Simulation summary

Task: estimate the PET-OMAD-S+D3(BJ) (machine-learned potential) result for BeCd6Te7 (#146).
Answer: cell volume per atom 30.9 A^3/atom

Q: What does LDA give for Fe2Si (P-3m1) (+0.8% uniaxial strain along [0001])?
A: The net spin moment is 0.64 μ_B/atom.

Task: estimate the r2SCAN result for Sc7Ni2Te2 (#44) (+3% uniaxial deformation along [100]).
Answer: cell volume per atom 21.8 A^3/atom

Q: What does AM05 give for YTiNO2 (#24) (remark: doubtful: it includes the strain energy of another functional's geometry)?
A: The heat of formation is -2.68 eV/atom.

Q: What does rev-vdW-DF2 give for Li2HfBr6 (#162)?
A: The average electron effective mass is 2.24 m_0.

Q: What does r2SCAN give for Cu2SiSe3 (#9) (under biaxial strain of +1.5% in the (010) plane)?
A: The average electron effective mass is 0.12 m_0.

Q: What does SCAN+rVV10 give for Zr2SnSSe5 (#8) (remark: doubtful: the gap is so narrow that the bands may be inverted)?
A: The hole effective mass (harmonic mean over directions) is 0.590 m_0.

Q: What does MS2 give for ZrSiC2 (#115) (remark: doubtful: it includes the strain energy of another functional's geometry)?
A: The heat of formation is 0.11 eV/atom.

Q: What does r2SCAN give for In3As2Sb (#164) (+1.2% uniaxial deformation along [0001])?
A: The density of states within about 0.2 eV of the Fermi energy is 0.442 states/eV per atom, the E_strain is 0.726 meV per atom and the σ_uniaxial (tensile > 0) is 0.853 GPa.

Task: estimate the LDA result for RbInP (#12).
Answer: cell volume per atom 27.1 A^3/atom

Q: What does r2SCAN give for BaPt3Cu2 (#191) (-1.2% uniaxial deformation along [0001])?
A: The cell volume per atom is 18.0 A^3/atom.

Q: What does SevenNet-0 (machine-learned potential) give for wolframite-type NiMoO4 (#13) (+1.6% uniaxial deformation along [010])?
A: The E_strain is 0.919 meV per atom and the σ_uniaxial (tensile > 0) is 1.693 GPa.

Task: estimate the HISS result for Kr (Fm-3m) (at 6 GPa).
Answer: calculated Eg 9.77 eV
As measured, Kr (solid, Fm-3m) at ambient pressure has a band gap of 11.62 eV (4.2 K, exciton absorption series limit).

Q: What does AK13 give for Ca3GeO5 (P-43m)?
A: The average electron effective mass is 0.76 m_0.

Task: estimate the AK13 result for C12H10CuN12 (#2).
Answer: highest spin moment of any atom 0.660 Bohr magnetons

Q: What does HSE06+D3(BJ) give for C9H7P3 (#2) (lattice parameters set to C9H7As3 values)?
A: The calculated Eg is 1.59 eV.

Task: estimate the r2SCAN result for Ag3AsSe3 (#161) (under biaxial strain of -0.75% in the (0001) plane).
Answer: cell volume per atom 23.9 A^3/atom
Measurements on unstrained Ag3AsSe3 (R3c) find a volume of 23.06 Å³/atom (diffraction).

Task: estimate the DD-r2SCANH result for C6H4BBrO2 (#15).
Answer: calculated min. direct gap 6.516 eV

Q: What does PBEsol give for CaMgNiGa2 (#123)?
A: The heat of formation is -0.30 eV/atom.

Task: estimate the PBEsol result for ScTiHfN (P-3m1).
Answer: density of states within about 0.2 eV of the Fermi energy 0.717 states/eV per atom, isotropic shear modulus μ (Hill approximation) 60.38 GPa, E_Hill 156.3 GPa, stiffness matrix element C11 249.9 GPa, stiffness matrix element C12 99.80 GPa and stiffness matrix element C13 55.16 GPa

Q: What does SevenNet-l3i5 (machine-learned potential) give for Fe2Au3Ge (#194) (remark: doubtful: it relaxed to a cell whose proportions differ from the given one's by over 8%)?
A: The stiffness matrix element C11 is 81.31 GPa, the stiffness matrix element C12 is 113.7 GPa, the stiffness matrix element C13 is 107.4 GPa, the stiffness matrix element C33 is 295.6 GPa and the stiffness matrix element C44 is 11.67 GPa.

Task: estimate the r2SCAN result for Ba2PtPdSn4 (Amm2).
Answer: unit-cell parameter a 7.745 Å, length of lattice vector b 4.446 Å, unit-cell edge length c 12.85 Å, crystal density 7.886 g/cm3 and mean nearest-neighbor separation 2.956 Å

Task: estimate the HSE06+D3 result for GaBrI2 (#2) (at 4 gigapascals).
Answer: calculated Eg 2.44 eV

Q: What does HSE06 give for SrMg2Hg6 (#71) ((001) biaxial strain, ε∥ = +3.6%, ε⊥ = 0)?
A: The calculated Eg is 0.00 eV.